Within rVV10, marcasite-type RuAs2 (Pnnm) is found to have an enthalpy of formation of -0.30 eV per atom. Within optB88-vdW, Rb2CO3 (P21/c) is found to have a unit cell dimension a of 5.887 Å, a lattice parameter b of 10.176 Å, a lattice parameter c of 7.139 Å and a β of 99.28 deg. As measured, TiO2 (P42/mnm) has a shear modulus of 112.04 GPa (rutile, single crystal, 298 K, Hill average from single-crystal constants, ultrasonic pulse), a Young's modulus of 285.1 GPa (Hill average of measured elastic constants), a Poisson's ratio of 0.27 (rutile, ceramic, fully dense), a C11 of 266 GPa (rutile, single crystal), a C12 of 176 GPa (rutile, single crystal, 293 K) and a C13 of 149.57 GPa (rutile, single crystal, 298 K). Within optB88-vdW, rutile TiO2 (P42/mnm) is found to have a shear modulus (isotropic average) of 109 GPa, a polycrystalline elastic modulus E of 280 GPa, an effective isotropic Poisson ratio of 0.286, an elastic stiffness coefficient c11 of 267 GPa, an elastic stiffness coefficient c12 of 189 GPa and an elastic stiffness coefficient c13 of 154 GPa. In experiments on Be2B (Fm-3m), the formation enthalpy is -16.7 kcal/mol (298 K). antifluorite Be2B (Fm-3m) was studied in r2SCAN+D4, where its enthalpy of formation equals 0.04 eV per atom. B2 TiFe was studied in rev-vdW-DF2, where its net magnetization equals 0.00 μ_B/atom. orthorhombic Sb2S3 was studied in RPBE (remark: it relaxed far from the starting structure; from a calculation that gave no moduli), where its elastic stiffness coefficient c11 equals 2.2 GPa, its elastic stiffness coefficient c12 equals 1.5 GPa, its elastic stiffness coefficient c13 equals 1.5 GPa, its elastic stiffness coefficient c33 equals 11.8 GPa, its elastic stiffness coefficient c44 equals 14.9 GPa and its elastic stiffness coefficient c66 equals -0.4 GPa. When YB6 (Pm-3m) is measured, the Young's modulus is 383 GPa. Within B3LYP, YB6 (Pm-3m) is found to have a shear modulus (isotropic average) of 77.9 GPa, a polycrystalline elastic modulus E of 203 GPa, an effective isotropic Poisson ratio of 0.306, an elastic stiffness coefficient c11 of 465 GPa, an elastic stiffness coefficient c12 of 29.6 GPa and an elastic stiffness coefficient c13 of 29.6 GPa. In experiments on USi3 (Pm-3m), the formation enthalpy is -31.2 kcal/mol (298 K). USi3 (Pm-3m) was studied in PBE, where its enthalpy of formation equals -0.38 eV per atom.